Calculated properties

According to GGA-PBEsol, zinc selenide (remark: without LO-TO splitting) has a highest Γ-point phonon frequency of 210 cm⁻¹. In experiments on it, the highest zone-centre phonon is 205 cm⁻¹ (zinc blende, powder, 300 K, Raman scattering).